{"formula": "rhombohedral GaNb₂P", "sg": "R-3m", "xc": "DFT-HSE06", "remark": "without LO-TO splitting", "highest Γ-point phonon frequency [1/cm]": 435}
{"formula": "rhombohedral Al₄C₃", "case": "+3.6% shear strain between [0001] and [11-20]", "xc": "DFT-PBEsol", "remark": "without LO-TO splitting", "highest Γ-point phonon frequency [1/cm]": 857, "expt.": "Al4C3 (R-3m): highest zone-centre phonon = 864 cm⁻¹ (the highest of six Raman-active modes, at room temperature, by Raman spectroscopy, on a powder)"}
{"formula": "tetragonal CoTaGe", "sg": "P4/nmm", "case": "+1.5% uniaxial strain along [001]", "xc": "DFT-r2SCAN", "remark": "without LO-TO splitting", "highest Γ-point phonon frequency [1/cm]": 325}
{"formula": "orthorhombic CoB", "sg": "Cmcm", "xc": "PET-OMAD-S (machine-learned potential)", "remark": "without LO-TO splitting", "highest Γ-point phonon frequency [1/cm]": 708}
{"formula": "tetragonal B₂AsN", "sg": "P-4m2", "case": "at 4 GPa", "xc": "PET-OMat-S (machine-learned potential)", "remark": "without LO-TO splitting", "highest Γ-point phonon frequency [1/cm]": 819}
{"formula": "orthorhombic Al₃P₂As", "sg": "C222", "xc": "GFN1-xTB (tight binding)", "remark": "without LO-TO splitting", "highest Γ-point phonon frequency [1/cm]": 405}
{"formula": "cubic Ag₃AsO₄", "sg": "P-43n", "case": "+3% biaxial strain in the (001) plane", "xc": "DFT-PBEsol", "remark": "without LO-TO splitting", "highest Γ-point phonon frequency [1/cm]": 726}
{"formula": "TiVMo6", "sg": "P4/mmm", "xc": "PET-MAD-S 1.6 (machine-learned potential)", "remark": "without LO-TO splitting", "highest Γ-point phonon frequency [1/cm]": 275}
{"formula": "M'-TaLuO₄", "sg": "P2/c", "case": "-2.4% biaxial strain in the (100) plane", "xc": "DFT-PBEsol", "remark": "without LO-TO splitting", "highest Γ-point phonon frequency [1/cm]": 808}
{"formula": "Pd5Sn", "sg": "C2", "xc": "PET-OMAD-S (machine-learned potential)", "remark": "without LO-TO splitting", "highest Γ-point phonon frequency [1/cm]": 203}
{"formula": "cubic TaAlBa₂O₆", "sg": "Fm-3m", "xc": "MACE-MPA-0+D3(BJ) (machine-learned potential)", "remark": "without LO-TO splitting", "highest Γ-point phonon frequency [1/cm]": 762}
{"formula": "LaPdMnGe2", "sg": "I-4m2", "case": "at 10 GPa", "xc": "DFT-HSE06", "remark": "doubtful; without LO-TO splitting", "highest Γ-point phonon frequency [1/cm]": 270}